2H-VS2 (space group P6_3/mmc) / SevenNet-0 (machine-learned potential) (remark: doubtful: it includes the strain energy of another functional's geometry) / energy of formation: -0.81 eV/atom
1T-TaS2, 2D slab, 4L / optB88-vdW / cleavage energy: 0.50 J/m2
β-InGaO3, (0 0 1) surface plane, film thickness 5.9 Å / DFT-PBEsol / mean distance to the nearest neighbour: 1.889 Å / distance between the film's outermost nuclei: 4.902 Å / shortest distance between two atoms: 1.811 Å
Zn5S4Te (space group Cm), Se substituting for S (site 2 of 4), 1 in 12 / TPSS / calculated widest gap near the Fermi level: 0.402 eV / calculated gap between filled and empty levels: 0.402 eV
rutile GeO2 / DFT (LDA) / energy of formation: -2.04 eV/atom; vs expt.: formation enthalpy -580.1 kJ/mol, or -2.004 eV/atom (298.15 K)
CdPb3S2Se2 (space group I4/mmm) / DFT-PBEsol / energy of formation: -0.50 eV/atom
ordered PbS0.5Se0.5 (space group P4mm), (1 1 0) surface plane, film thickness 18.4 Å / DFT (LDA) (remark: doubtful: it includes the strain energy of another functional's geometry) / surface energy: 0.29 J/m2
2H-AlN, (10-10) surface plane, film thickness 13.5 Å / HSE06@PBE / electron affinity: 2.66 eV; vs expt.: AlN (P63mc): electron affinity 1.9 eV
W9Ga2Si16 (space group P1), far configuration / DFT-PBE / shortest distance between the two Ga atoms: 4.215 Å
scheelite SrWO4 (space group I41/a), (001) surface, 8.9 Å film / PET-MAD-S 1.6 (machine-learned potential) / surface energy: 0.54 J/m2
CaGe (space group Cmcm), (0 0 1) surface plane, film thickness 11.8 Å / DFT-PBE (remark: doubtful: it includes the strain energy of another functional's geometry) / surface energy: 0.58 J/m2
ScNbO4 (space group Pmn2_1), (1 0 0) surface plane, film thickness 5.1 Å / DFT-PBE (remark: doubtful: it includes the strain energy of another functional's geometry) / surface energy: 0.70 J/m2
InGaSSe (space group R3m), sheet, 3 layers / PBE+D3(BJ) / mean distance to the nearest neighbour: 2.513 Å / height between the outermost atoms: 21.18 Å / mean spacing of the layers: 8.069 Å
Fe2TeO6 (space group P4_2/mnm), (0 0 1) surface plane, film thickness 17.9 Å / PET-OMat-S (machine-learned potential) (remark: not the ground state) / surface energy: 1.28 J/m2
InGa3B2P6 (space group P3m1) / DFT-PBEsol / lattice constant a: 3.654 Å / lattice constant c: 18.56 Å
NaLiMg2V2O8 (space group Amm2) / PBE0 (remark: doubtful: it includes the strain energy of another functional's geometry) / energy of mixing from LiMgVO4 and NaMgVO4 in the Cmcm structure: 16.75 meV/atom
YAgIn (space group I4mm) / PET-OMat-S (machine-learned potential) / elastic constant C44: 29.07 GPa / Poisson's ratio (Hill average): 0.335 / longitudinal speed of sound in a polycrystal: 3.506 km/s / transverse speed of sound in a polycrystal: 1.746 km/s / elastic Debye temperature: 203.1 K
SbGaSe2Te (space group C2/m), 2D slab, 2L / PBE+D3(BJ) / ionization energy: 5.01 eV
Ti2TaWN4 (space group P3m1), C incorporated on the N sublattice (next to 3 Ti and 3 W), 1 of 16 replaced / DFT-PBEsol / substitution energy: 1.32 eV
Ta2NbC3 (space group I4/mmm), P incorporated on the C sublattice (next to 4 Nb and 2 Ta), 1 of 15 replaced / PET-OMAD-S (machine-learned potential) / substitution energy: 1.11 eV
KAlF4 (space group I-4m2), (1 0 0) surface plane, film thickness 11.0 Å / DFT-PBE / distance between the film's outermost nuclei: 10.30 Å
GeSi2N4 (space group P2_1/m) / AM05 / calculated widest gap near the Fermi level: 3.441 eV / calculated gap between filled and empty levels: 3.441 eV
In2Al5 (space group C2/m), (100) surface, 13.4 Å film / PBEsol+D3(BJ) (remark: doubtful) / density of states within about 0.2 eV of the Fermi level: 0.425 states/eV per atom
BN (space group P-6m2), sheet, 1 layer / DFT-r2SCAN / ionization energy: 6.06 eV